Q: What does r2SCAN give for Zr5AlSn3 [No. 193] (remark: metallic, and in good metals electrons carry most of the heat)?
A: The electronic thermal conductivity by Wiedemann Franz at 300 K is 11 W/(m K), the bulk over shear modulus is 1.54, the longitudinal sound speed is 5.41 km/s, the transverse sound speed is 3.19 km/s, the mean sound speed is 3.54 km/s, the Debye temperature is 379 K and the minimum lattice thermal conductivity is 0.85 W/(m K).

Q: What does r2SCAN give for NbAs [No. 187] (remark: metallic, and in good metals electrons carry most of the heat)?
A: The electronic thermal conductivity by Wiedemann Franz at 300 K is 28 W/(m K), the bulk over shear modulus is 1.62, the longitudinal sound speed is 6.23 km/s, the transverse sound speed is 3.63 km/s, the mean sound speed is 4.02 km/s, the Debye temperature is 460 K and the minimum lattice thermal conductivity is 1.1 W/(m K).
Experimentally, NbAs (Weyl semimetal phase, I41md) has a Debye temperature of 450 K (single crystal, calorimetric, thermal relaxation calorimetry).

Q: What does r2SCAN give for ordered Sr1.5Ca0.5Zn [No. 99] (remark: metallic, and in good metals electrons carry most of the heat)?
A: The electronic thermal conductivity by Wiedemann Franz at 300 K is 27 W/(m K), the bulk over shear modulus is 1.46, the longitudinal sound speed is 3.46 km/s, the transverse sound speed is 2.07 km/s, the mean sound speed is 2.29 km/s, the Debye temperature is 207 K and the minimum lattice thermal conductivity is 0.39 W/(m K).

Task: estimate the r2SCAN result for Ba2PdPtIn4 [No. 38] (remark: metallic, and in good metals electrons carry most of the heat).
Answer: electronic thermal conductivity by Wiedemann Franz at 300 K 24 W/(m K), bulk over shear modulus 2.06, longitudinal sound speed 3.15 km/s, transverse sound speed 1.71 km/s, mean sound speed 1.91 km/s, Debye temperature 189 K and minimum lattice thermal conductivity 0.40 W/(m K)

Task: estimate the r2SCAN result for BaSrGa2Ge2 [P63/mmc] (remark: metallic, and in good metals electrons carry most of the heat).
Answer: electronic thermal conductivity by Wiedemann Franz at 300 K 5.4 W/(m K), bulk over shear modulus 1.30, longitudinal sound speed 4.26 km/s, transverse sound speed 2.62 km/s, mean sound speed 2.89 km/s, Debye temperature 289 K and minimum lattice thermal conductivity 0.60 W/(m K)

Q: What does r2SCAN give for CaGe [Cmcm] (remark: metallic, and in good metals electrons carry most of the heat)?
A: The electronic thermal conductivity by Wiedemann Franz at 300 K is 20 W/(m K), the bulk over shear modulus is 1.37, the longitudinal sound speed is 5.18 km/s, the transverse sound speed is 3.15 km/s, the mean sound speed is 3.48 km/s, the Debye temperature is 356 K and the minimum lattice thermal conductivity is 0.75 W/(m K).

Task: estimate the r2SCAN result for MgCoB4 [Pbam] (remark: metallic, and in good metals electrons carry most of the heat).
Answer: electronic thermal conductivity by Wiedemann Franz at 300 K (PBEsol) 24 W/(m K), bulk over shear modulus 1.28, longitudinal sound speed 10.2 km/s, transverse sound speed 6.28 km/s, mean sound speed 6.92 km/s, Debye temperature 1014 K and minimum lattice thermal conductivity 3.1 W/(m K)

Q: What does r2SCAN give for ZrTiAs [No. 139] (remark: metallic, and in good metals electrons carry most of the heat)?
A: The electronic thermal conductivity by Wiedemann Franz at 300 K is 36 W/(m K), the bulk over shear modulus is 1.88, the longitudinal sound speed is 6.08 km/s, the transverse sound speed is 3.40 km/s, the mean sound speed is 3.78 km/s, the Debye temperature is 432 K and the minimum lattice thermal conductivity is 1.1 W/(m K).

Task: estimate the r2SCAN result for VW2Mo [F-43m] (remark: metallic, and in good metals electrons carry most of the heat).
Answer: electronic thermal conductivity by Wiedemann Franz at 300 K 170 W/(m K), bulk over shear modulus 2.31, longitudinal sound speed 5.59 km/s, transverse sound speed 2.93 km/s, mean sound speed 3.27 km/s, Debye temperature 394 K and minimum lattice thermal conductivity 1.0 W/(m K)

Task: estimate the r2SCAN result for TiGaSi [No. 63] (remark: metallic, and in good metals electrons carry most of the heat).
Answer: electronic thermal conductivity by Wiedemann Franz at 300 K 36 W/(m K), bulk over shear modulus 1.39, longitudinal sound speed 6.76 km/s, transverse sound speed 4.10 km/s, mean sound speed 4.53 km/s, Debye temperature 547 K and minimum lattice thermal conductivity 1.4 W/(m K)

Task: estimate the r2SCAN result for Ti4WRu3 [No. 123] (remark: metallic, and in good metals electrons carry most of the heat).
Answer: electronic thermal conductivity by Wiedemann Franz at 300 K (PBEsol) 67 W/(m K), bulk over shear modulus 2.18, longitudinal sound speed 6.13 km/s, transverse sound speed 3.27 km/s, mean sound speed 3.65 km/s, Debye temperature 443 K and minimum lattice thermal conductivity 1.2 W/(m K)

Q: What does r2SCAN give for Ti2IrPtCu2Al2 [No. 115] (remark: metallic, and in good metals electrons carry most of the heat)?
A: The electronic thermal conductivity by Wiedemann Franz at 300 K is 9.7 W/(m K), the bulk over shear modulus is 3.68, the longitudinal sound speed is 5.11 km/s, the transverse sound speed is 2.28 km/s, the mean sound speed is 2.58 km/s, the Debye temperature is 317 K and the minimum lattice thermal conductivity is 0.92 W/(m K).

Task: estimate the r2SCAN result for Pd2InSe3 [P-3m1] (remark: metallic, and in good metals electrons carry most of the heat).
Answer: electronic thermal conductivity by Wiedemann Franz at 300 K 12 W/(m K), bulk over shear modulus 2.46, longitudinal sound speed 3.44 km/s, transverse sound speed 1.76 km/s, mean sound speed 1.98 km/s, Debye temperature 213 K and minimum lattice thermal conductivity 0.51 W/(m K)

Q: What does r2SCAN give for DyPd2Ge2 [No. 139] (remark: metallic, and in good metals electrons carry most of the heat)?
A: The electronic thermal conductivity by Wiedemann Franz at 300 K is 35 W/(m K), the bulk over shear modulus is 3.20, the longitudinal sound speed is 4.31 km/s, the transverse sound speed is 2.03 km/s, the mean sound speed is 2.28 km/s, the Debye temperature is 259 K and the minimum lattice thermal conductivity is 0.68 W/(m K).

Q: What does r2SCAN give for Tm3Os [No. 62] (remark: metallic, and in good metals electrons carry most of the heat)?
A: The electronic thermal conductivity by Wiedemann Franz at 300 K is 6.9 W/(m K), the bulk over shear modulus is 2.13, the longitudinal sound speed is 3.25 km/s, the transverse sound speed is 1.75 km/s, the mean sound speed is 1.95 km/s, the Debye temperature is 199 K and the minimum lattice thermal conductivity is 0.44 W/(m K).

Task: estimate the r2SCAN result for Dy2Pd2Pb [No. 127] (remark: metallic, and in good metals electrons carry most of the heat).
Answer: electronic thermal conductivity by Wiedemann Franz at 300 K 27 W/(m K), bulk over shear modulus 2.83, longitudinal sound speed 3.48 km/s, transverse sound speed 1.71 km/s, mean sound speed 1.92 km/s, Debye temperature 203 K and minimum lattice thermal conductivity 0.49 W/(m K)

Q: What does r2SCAN give for NbCoRuIr [Pmmm] (remark: metallic, and in good metals electrons carry most of the heat)?
A: The electronic thermal conductivity by Wiedemann Franz at 300 K is 59 W/(m K), the bulk over shear modulus is 1.92, the longitudinal sound speed is 5.75 km/s, the transverse sound speed is 3.18 km/s, the mean sound speed is 3.55 km/s, the Debye temperature is 439 K and the minimum lattice thermal conductivity is 1.2 W/(m K).

Q: What does r2SCAN give for Nb3Ru5B2 [No. 127] (remark: metallic, and in good metals electrons carry most of the heat)?
A: The electronic thermal conductivity by Wiedemann Franz at 300 K is 7.2 W/(m K), the bulk over shear modulus is 1.82, the longitudinal sound speed is 7.04 km/s, the transverse sound speed is 3.97 km/s, the mean sound speed is 4.41 km/s, the Debye temperature is 555 K and the minimum lattice thermal conductivity is 1.5 W/(m K).

Q: What does r2SCAN give for cementite-type Pd3Si (remark: metallic, and in good metals electrons carry most of the heat)?
A: The electronic thermal conductivity by Wiedemann Franz at 300 K is 30 W/(m K), the bulk over shear modulus is 3.65, the longitudinal sound speed is 4.91 km/s, the transverse sound speed is 2.20 km/s, the mean sound speed is 2.48 km/s, the Debye temperature is 303 K and the minimum lattice thermal conductivity is 0.87 W/(m K).

Q: What does r2SCAN give for TmCoSi2 [Cmcm] (remark: metallic, and in good metals electrons carry most of the heat)?
A: The electronic thermal conductivity by Wiedemann Franz at 300 K is 35 W/(m K), the bulk over shear modulus is 2.18, the longitudinal sound speed is 5.43 km/s, the transverse sound speed is 2.90 km/s, the mean sound speed is 3.24 km/s, the Debye temperature is 386 K and the minimum lattice thermal conductivity is 1.0 W/(m K).

Q: What does r2SCAN give for Ti2V2N3 [No. 12] (remark: metallic, and in good metals electrons carry most of the heat)?
A: The electronic thermal conductivity by Wiedemann Franz at 300 K is 10 W/(m K), the bulk over shear modulus is 1.91, the longitudinal sound speed is 8.38 km/s, the transverse sound speed is 4.66 km/s, the mean sound speed is 5.18 km/s, the Debye temperature is 713 K and the minimum lattice thermal conductivity is 2.1 W/(m K).

Q: What does r2SCAN give for Pt3ZnB [No. 166] (remark: metallic, and in good metals electrons carry most of the heat)?
A: The electronic thermal conductivity by Wiedemann Franz at 300 K is 21 W/(m K), the bulk over shear modulus is 2.80, the longitudinal sound speed is 4.23 km/s, the transverse sound speed is 2.08 km/s, the mean sound speed is 2.33 km/s, the Debye temperature is 287 K and the minimum lattice thermal conductivity is 0.79 W/(m K).

Task: estimate the r2SCAN result for Y4AsS3 [No. 139] (remark: metallic, and in good metals electrons carry most of the heat).
Answer: electronic thermal conductivity by Wiedemann Franz at 300 K 34 W/(m K), bulk over shear modulus 1.72, longitudinal sound speed 5.79 km/s, transverse sound speed 3.31 km/s, mean sound speed 3.68 km/s, Debye temperature 391 K and minimum lattice thermal conductivity 0.88 W/(m K)

Task: estimate the r2SCAN+U result for cubic perovskite SrFeO3 (remark: metallic, and in good metals electrons carry most of the heat).
Answer: electronic thermal conductivity by Wiedemann Franz at 300 K (PBEsol) 35 W/(m K), bulk over shear modulus 1.61, longitudinal sound speed 7.35 km/s, transverse sound speed 4.29 km/s, mean sound speed 4.76 km/s, Debye temperature 629 K and minimum lattice thermal conductivity 1.7 W/(m K)